Simulation summary

Compound  Symmetry  Functional  Remark  Result  observed
Ge2Pd3Sc2  C2/m  r2SCAN  -  g(E_F) 0.38 per eV per atom  -
C4Hf8N3O  R-3m  r2SCAN  -  ε_2 at 3 eV excluding the intraband (Drude) term 3.5; ε_2 at 5 eV excluding the intraband (Drude) term 5.7  -
La2MgZrO6  P21/c  r2SCAN  -  m* of holes at 3° from the normal to (001) 3.0 m_0; hole effective mass along the b axis 5.0 m_0; m_h at 3° to [100] 5.8 m_0  -
BCeRh3  Pm-3m  r2SCAN  -  CIELAB lightness 78; color coordinate a* 6; yellowness (b*) -5; C* (CIELAB color) 8  -
ordered ZnTe0.25Se0.75  R3m  r²SCAN shifted to the HSE06 gap+SOC  -  long-wavelength refractive index 2.56; ε_inf 6.53; index of refraction at 589 nm 2.74; long-wavelength Δn 0.005; birefringence at a wavelength of 589 nm 0.040; energy at which direct absorption first reaches 1 per micrometre 2.00 eV  -
CoPtTeO6  P42nm  r²SCAN+U  -  VB1–VB2 splitting in the spin channel of the VBM 0.00 eV  -
Fe4Rh5Pt  P4/mmm  r2SCAN  -  heat of formation -0.18 eV/atom  -
cubic K2SiH6  Fm-3m  r2SCAN  -  volume per atom 13.0 Å³ per atom  -
olivine CdLiO4P  -  r²SCAN shifted to the HSE06 gap  -  long-wavelength refractive index 1.68; ε_inf 2.82; index of refraction at 589 nm 1.69; long-wavelength Δn 0.010; birefringence at a wavelength of 589 nm 0.012; reciprocal dispersive power 65  -
Ba2In12Pd7  P-6  r2SCAN  -  number of 5p electrons per indium atom in filled states 2.1; In 5p-band center vs. E_F (occupied states) -3.18 eV  -
AsLa2Se  R-3m  r²SCAN+rVV10  -  heat of formation -2.11 eV/atom  -
Ca3GeIn3Pd2  P-62m  r2SCAN  -  principal component of the electric field gradient at the germanium site 1.82 ×10²¹ V/m²; η_Q(Ge) 0.00; absolute value of eQV_zz/h at the germanium nucleus 8.64 MHz; max. NQR freq. (Ge) 1.44 MHz  -
Ga5Hf2Ni3  Cmc21  r2SCAN  -  number of 4p electrons per gallium atom in filled states 2.3; Ga 4p-band center vs. E_F (occupied states) -3.71 eV  -
Ca5Co3Si4O16  P-1  r²SCAN+U  -  DOS effective mass m_d* of the conduction band 7.1 m_0; conduction band effective density of states N_c at 300 K 4.7e+20 cm^-3; splitting between the lowest CB and the next like-spin CB 0.02 eV; energy offset to the CBM of the other spin channel 0.44 eV; m_h* 3.6 m_0; hole density-of-states effective mass 2.8 m_0  -
CaN4Y2Zr  P2/m  r2SCAN  -  real part of the dielectric function at 633 nm 7.6; ε_2 at 633 nm 5.8  -
ilmenite silver antimonate  -  HSE06  -  calculated band gap E_g 1.82 eV  band gap = 2.5 eV (ilmenite, ceramic, 300 K, spectroscopic ellipsometry)
Ga8PtZn2  C2/m  r2SCAN  -  hyperbolic spectral bandwidth Δ(ħω) 0.00 eV; mean imaginary part of the interband dielectric function from 800 to 2500 nm 60  -
BHf3N3Zr  Pm-3m  r2SCAN  -  average QTAIM charge of Hf 1.94 e; average QTAIM charge of Zr 2.06 e; average QTAIM charge of B -2.01 e; average QTAIM charge of N -1.95 e  -
Ga2HfPd  P4/mmm  r2SCAN  -  principal component of the electric field gradient at the hafnium site 5.30 ×10²¹ V/m²; η_Q(Hf) 0.00; absolute value of eQV_zz/h at the hafnium nucleus 432 MHz; max. NQR freq. (Hf) 92.5 MHz; principal component of the electric field gradient at the palladium site -0.42 ×10²¹ V/m²; η_Q(Pd) 0.00  -
AgBr4Cu  C2/c  HSE06  -  calculated E_g^dir 1.09 eV  -
AuCeFrSe3  Cmcm  r²SCAN+rVV10  -  number of 5d electrons per cerium atom in filled states 2.2; number of 4f electrons per cerium atom in filled states 1.1; VBM-referenced center of mass of the occupied Ce 4f partial DOS -0.79 eV; number of 5d electrons per gold atom in filled states 9.6; VBM-referenced center of mass of the occupied Au 5d partial DOS -3.58 eV; number of 4p electrons per selenium atom in filled states 4.6  -
CoI12Y7  R-3  r²SCAN+rVV10  -  K/μ 1.50; longitudinal sound velocity 2.86 km/s; shear-wave speed c_s 1.70 km/s; mean sound velocity v_m 1.88 km/s; Debye temperature 169 K; minimum lattice thermal conductivity 0.32 W m⁻¹ K⁻¹  -
PtGaF6  P-1  r2SCAN  -  average QTAIM charge of Pt 1.74 e; average QTAIM charge of Ga 2.21 e; average QTAIM charge of F -0.66 e  -
Ti2PdPtGa2  P-6m2  r2SCAN  metallic, and in good metals electrons carry most of the heat  κ_e (Wiedemann–Franz, 300 K) 27 W m⁻¹ K⁻¹; K/μ 2.63; longitudinal sound velocity 4.98 km/s; shear-wave speed c_s 2.50 km/s; mean sound velocity v_m 2.81 km/s; Debye temperature 337 K; minimum lattice thermal conductivity 0.90 W m⁻¹ K⁻¹  -
Fe3Pt  I4/mmm  r2SCAN  -  wavelength of the reflectance dip 390 nm; R_min at the reflectivity dip 52 %  -
Cs2O12TaU3  C2/m  r²SCAN+U  -  stiffness coefficient c44 46.0 GPa; stiffness coefficient c55 50.4 GPa; stiffness coefficient c66 51.0 GPa; stiffness coefficient c15 -14.6 GPa; stiffness coefficient c25 7.4 GPa; stiffness coefficient c35 -3.1 GPa  -
Ag3CuSe2  I4132  r2SCAN  -  stiffness coefficient c11 67.4 GPa; stiffness coefficient c12 40.2 GPa; stiffness coefficient c44 12.9 GPa  -
Pd2YZr  P4/mmm  r2SCAN  -  N_4d(E_F) of Y in states/(eV·Y atom) 1.13; N_4d(E_F) of Zr in states/(eV·Zr atom) 1.31; N_4d(E_F) of Pd in states/(eV·Pd atom) 0.25  -
RbS3V  Cmc21  r²SCAN+rVV10  -  average QTAIM charge of Rb 0.84 e; average QTAIM charge of V 1.62 e; average QTAIM charge of S -0.82 e  -
HfMg2Pd2  Cmmm  r2SCAN  -  hyperbolic spectral bandwidth Δ(ħω) 0.00 eV; mean imaginary part of the interband dielectric function from 800 to 2500 nm 28  -
Na3Al(BO3)2  P-3m1  HSE06  -  calculated band gap E_g 4.62 eV  -
Sc6C2NS3  C2/m  r2SCAN  -  plasma frequency 3.46 eV; square root of the mean-square Fermi velocity 6.26 ×10⁵ m/s; product of resistivity and mean free path 26.0 ×10⁻¹⁶ Ω m²; min. plasma freq. 3.12 eV; largest principal plasma frequency 3.65 eV; ρ × λ (best axis) 23.7 ×10⁻¹⁶ Ω m²  -